We ran r2SCAN meta-GGA on wurtzite-derived Mg₂SbN₃ [Cmc2₁] (-0.8% axial strain in the [001] direction) and found that its elastic strain energy is 0.453 meV/atom and its uniaxial stress (tension positive) is -1.215 GPa. We ran PET-OMat-S (machine-learned potential) on AgMnO₂ [C2/m] (remark: not the ground state; without LO-TO splitting) and found that its highest phonon wavenumber at q = 0 (without LO–TO splitting) is 597 cm⁻¹. When Al6WO12 [R-3] (at 4 GPa) is calculated with DSH, the calculated minimum vertical band gap is 5.948 eV. When Ba₂MgSeO₆ [Fm-3m] is calculated with MN15, the cell volume per atom is 12 A^3/atom. We ran r2SCAN meta-GGA on GeP₂ [Pa-3] (at a pressure of 4 GPa) and found that its softest optical mode frequency at q = 0 (negative if unstable) is 99.83 cm⁻¹. When NiSn [P6₃/mmc] is calculated with BEEF-vdW, the cell volume per atom is 18 A^3/atom. In the lab, it shows a volume of 18.18 Å³/atom (diffraction). We ran WC on MnPtCu₂ [I4/mmm] and found that its net magnetic moment μ is 1.0 μB per atom. We ran HSE06 hybrid DFT on SrPbTi₂O₆ [Pmm2] and found that its calculated minimum vertical band gap is 3.569 eV.